First-principles data

anatase (titanium dioxide), (110) surface, film 5.3 angstroms in thickness
functional: LDA
E_surf: 1.34 J/m2
measured: TiO2 (anatase, I41/amd): mean surface energy 0.74 J/m² (anhydrous surface)

InAl2GaAsPSb2 (space group #8)
functional: PBEsol
bulk elastic modulus: 60 GPa

YAl2Ge2 (space group #164)
functional: r2SCAN
electronic density of states near the Fermi level (within about 0.4 eV): 0.296 states/eV per atom

ZrSiC2 (space group #26)
functional: PET-MAD-S 1.6 (machine-learned potential)
bulk elastic modulus: 163 GPa

MoFeP (space group #62), (100) surface, film 11.7 angstroms in thickness
functional: PBEsol
remark: doubtful
average nearest-neighbor distance: 2.269 Å
height difference between the highest and lowest nuclei in the film: 11.38 Å
minimum distance between any two atoms: 2.143 Å

WMoSSe3 (space group #31)
functional: PET-OMat-S+D3(BJ) (machine-learned potential)
bulk elastic modulus: 56 GPa

ordered ZnSe0.5S0.5 (space group #156), neutral S-on-Se antisite defect (S_Se) (site 1 of 2), 32-atom simulation cell
functional: r2SCAN
average outward breathing displacement of the defect's nearest neighbours: -0.079 Å
maximum host-atom displacement: 0.092 Å

ordered Sn0.5Ge0.5 (space group #119), As-on-Ge substitution (As_Ge), +1.5% equibiaxial strain parallel to (001), As doping level 25%
functional: PBEsol
cell length a: 4.385 Å
lattice constant c: 6.129 Å
mean dopant–neighbour distance over the 4 closest atoms: 2.714 Å
volume change per atom: 1.630 %

ordered In0.2Ga0.8P (space group #160)
functional: PBEsol
direction-averaged hole mass m_h (harmonic mean): 0.250 m_0
G_Hill: 47.18 GPa
E_VRH: 118.3 GPa
single-crystal elastic constant C11: 150.0 GPa
single-crystal elastic constant C12: 47.96 GPa

InGaAl3As5 (space group #44)
functional: PBEsol+D3(BJ)
conduction-band effective mass: 0.08 m_0

NbVC (space group P3m1), (11-20) surface, 6.1 Å film
functional: LDA
E_surf: 3.72 J/m2

MoGeSi (space group #63), (001) surface, film 4.6 angstroms in thickness
functional: r2SCAN
remark: doubtful: it includes the strain energy of another functional's geometry
E_surf: 1.95 J/m2

NaMgAs (space group #129)
functional: PBE
cell length a: 4.419 Å
lattice constant c: 7.191 Å
measured: a = 4.417, c = 7.13 Å (diffraction)

WMo (space group Cmmm)
functional: EAM (force field)
volume per atom: 15.8 Å³/atom

double perovskite Ba2MgWO6 (space group Fm-3m), Sb substituting for Mg, 1 in 4
functional: r2SCAN
calculated largest spacing between adjacent energy levels near the Fermi level: 0.548 eV
calculated energy gap between occupied and unoccupied states: 0.000 eV

ordered Cs0.25Rb0.75O (space group #5)
functional: PBEsol
average distance between Cs and its 6 nearest neighbours: 2.906 Å
average distance between Rb and its 6 nearest neighbours: 2.843 Å

Mg2Cd2Se3S (space group Cm)
functional: PBE+D3(BJ)
conduction-band effective mass: 0.15 m_0

ZnSn2O5 (space group Cmcm), (001) surface, 15.6 Å film
functional: LAK
electron affinity (EA): 5.62 eV

Re7B3 (space group #186)
functional: r2SCAN
electronic density of states near the Fermi level (within about 0.4 eV): 0.486 states/eV per atom

BaSr2Zr3O9 (space group #164)
functional: AM05
remark: doubtful: it includes the strain energy of another functional's geometry
heat of formation: -3.23 eV/atom

4H-cadmium iodide (space group #186), 2D slab, number of layers: 3
functional: r²SCAN+D4
conduction-band effective mass: 0.45 m_0

rock-salt LaSb (space group Fm-3m), (001) surface, 13.1 Å film
functional: PBE
WF: 3.76 eV

Ge11Si4C (space group #6), neutral vacancy on the Ge sublattice (V_Ge) (site 7 of 11), 32-atom host supercell, chemical potentials taken from the elemental phases
functional: rev-vdW-DF2
remark: doubtful: it includes the strain energy of another functional's geometry
E_f: 2.28 eV

Hf5CP4 (space group #87)
functional: PBEsol
electronic density of states near the Fermi level (within about 0.4 eV): 0.350 states/eV per atom